DFT results

In the lab, RbCr5S8 (C2/m) shows a = 17.835, b = 3.452, c = 8.654 Å (diffraction, on the paper's own axes). According to r2SCAN, RbCr5S8 [C2/m] has a lattice parameter a of 18.01 angstrom, a length of lattice vector b of 3.498 angstrom, a unit-cell parameter c of 8.769 angstrom, a crystallographic density Dx of 3.749 g/cc, a mean NN distance of 2.446 angstrom and a conventional-cell β of 105.2 deg. At the B3LYP level, Cd2Mg6S5Te3 [P3m1] (-0.5% biaxial strain in the (0001) plane) shows a calculated energy gap of 1.71 eV. At the PBEsol level, orthorhombic Ca2MgCo2 [Immm, No. 71] shows a crystallographic density Dx of 3.718 g/cc, a mean NN distance of 2.644 angstrom, a lattice parameter a of 4.402 angstrom, a length of lattice vector b of 5.047 angstrom, a unit-cell parameter c of 8.939 angstrom and an average of the 3 shortest interatomic distances from the Co site of 2.499 angstrom. At the PBEsol level, monoclinic NiAg5In4 [C2/m, No. 12] (-1.2% biaxial strain in the (001) plane) shows a density of states within about 0.2 eV of the Fermi energy of 0.419 states/eV per atom, a total energy per atom referenced to zero strain of 2.010 meV per atom and a ⟨σ∥⟩ (tension positive) of -1.419 GPa. At the r2SCAN level, TaCo2 [Fd-3m] (-0.75% biaxial strain in the (001) plane) (remark: doubtful) shows a total energy per atom referenced to zero strain of 1.508 meV per atom and a ⟨σ∥⟩ (tension positive) of -2.487 GPa. According to optB88-vdW, monoclinic Au7In2Ga2 [C2/m, No. 12] (-1.5% biaxial strain in the (001) plane) has a density of states within about 0.4 eV of the Fermi energy of 0.300 states/eV per atom. According to DD-RSH-CAM, orthorhombic Li2PdS2 [Cmc21, No. 36] has a calculated direct band gap of 2.640 eV. According to PBEsol, W2RuCo [P4/mmm] has a formation energy from the elements of 0.04 eV/atom. At the PBEsol level, rhombohedral Fe3Co2Sn3 [R3m, No. 160] (at 3 GPa) shows a lattice parameter a of 4.210 angstrom, a unit-cell parameter c of 21.22 angstrom, a crystallographic density Dx of 9.812 g/cc, a mean NN distance of 2.549 angstrom and an average distance from the Sn site to its first coordination shell of 2.689 angstrom. According to HISS, rhombohedral KUF6 [R-3, No. 148] has a net magnetization of 0.12 μB per atom. At the PBEsol+SOC level, tetragonal HfTiRuNi [P4mm, No. 99] shows a density of states within about 0.2 eV of the Fermi energy of 0.838 states/eV per atom. At the PBEsol level, tetragonal MoCo4Ga3 [P4/mmm, No. 123] shows a formation energy from the elements of -0.25 eV/atom. According to MACE-MPA-0 (machine-learned potential), cubic Cs2RuI6 [Fm-3m, No. 225] has an average volume per atom of 44.5 Å³ per atom. According to PBEsol, PNi2GaO6 [R3] has a bulk modulus B0 of 208 GPa. According to r²SCAN-L, Ca2LaAg2Ga7 [R-3m] has a density of states within about 0.4 eV of the Fermi energy of 0.375 states/eV per atom. According to PBEsol, monoclinic Na2VS2F [C2/m, No. 12] (at 4 GPa) has an average volume per atom of 14.5 Å³ per atom. According to r²SCAN+D3(BJ), monoclinic ZrPtS4 [C2/m, No. 12] has an average volume per atom of 21.2 Å³ per atom. At the rev-vdW-DF2 level, W2CrTe4Se2 [P3m1] (no spin) shows an average volume per atom of 23.9 Å³ per atom. According to SevenNet-0 (machine-learned potential), monoclinic YAg5 [C2/m, No. 12] has a formation energy from the elements of -0.14 eV/atom. At the PBEsol level, NbMo7 [P4/mmm] (+2.4% shear strain between [100] and [001]) shows a density of states within about 0.2 eV of the Fermi energy of 0.545 states/eV per atom, a total energy per atom referenced to zero strain of 2.882 meV per atom and a τ of 2.468 GPa. According to r2SCAN, Cr2PdTe6 [P-31m] has a density of states within about 0.2 eV of the Fermi energy of 0.363 states/eV per atom, a spin polarisation in the vicinity of the Fermi level of 25.12 % and a maximum site-projected spin moment of 2.757 μB. At the vdW-DF2 level, Cs2SrZn2S4 [C2/m] shows an electron effective mass m* of 0.27 m_0. According to PBEsol, rhombohedral CsInI3 [R-3, No. 148] (-1.5% biaxial strain in the (0001) plane) has an average volume per atom of 43.0 Å³ per atom. At the HSE06 level, CuRuBr6 [C2/m] shows a maximum site-projected spin moment of 1.485 μB.